At the WC level, Rb4SnO4 (space group P-1) (uniaxial strain ε = +1% along [100]) shows a ΔE vs. the undeformed cell of 0.274 meV atom⁻¹ and a uniaxial stress σ (positive in tension) of 0.405 GPa.

At the DFT-PBEsol level, SMoO6 (space group P4212) shows a m_e* of 0.93 m_0.

At the DFT-r2SCAN level, TiMoNi2Si2 (space group Pmc2_1) (remark: doubtful: it includes the strain energy of another functional's geometry) shows an E_form of -0.70 eV per atom.

Experimentally, TlInTe2 (I4/mcm) has a volume of 32.38 Å³/atom (diffraction). At the PET-MAD-S 1.6 (machine-learned potential) level, TlSe-type thallium indium ditelluride (space group I4/mcm) shows an atomic volume of 34.1 A^3/atom.

At the DFT-PBEsol level, CsPbSnI5 (space group Fmmm) shows a theoretical bandgap of 1.70 eV.

At the MACE-MPA-0 (machine-learned potential) level, SnSiO4 (space group C2) (uniaxial strain ε = +0.75% along [010]) shows a ΔE vs. the undeformed cell of 0.123 meV atom⁻¹ and a uniaxial stress σ (positive in tension) of 0.285 GPa.

At the Vashishta (force field) level, α-cristobalite silicon dioxide shows a lowest q = 0 optical phonon frequency ν_opt (minus sign if imaginary) of 47.67 cm⁻¹.

At the DFT-PBEsol level, Pb2ZrTiO6 (space group P4mm) (+1.2% biaxial strain in the (001) plane) shows a strain along the (001) plane normal of -1.761 %.

According to DFT-HSE06, InAl2P3 (space group P3m1) has a theoretical bandgap of 1.97 eV.

In experiments on ScN (Fm-3m), the band gap is 1.2 eV (rock salt, ARPES). According to HSEsol, rocksalt scandium mononitride (space group Fm-3m) has a theoretical bandgap of 0.84 eV.

According to GFN1-xTB (tight binding), Ti6CN5 (space group C2/m) (+2.25% biaxial strain in the (100) plane) has an atomic volume of 9.5 A^3/atom.

According to DFT-PBEsol, NaInGeF6 (space group F-43m) has an atomic volume of 15.7 A^3/atom.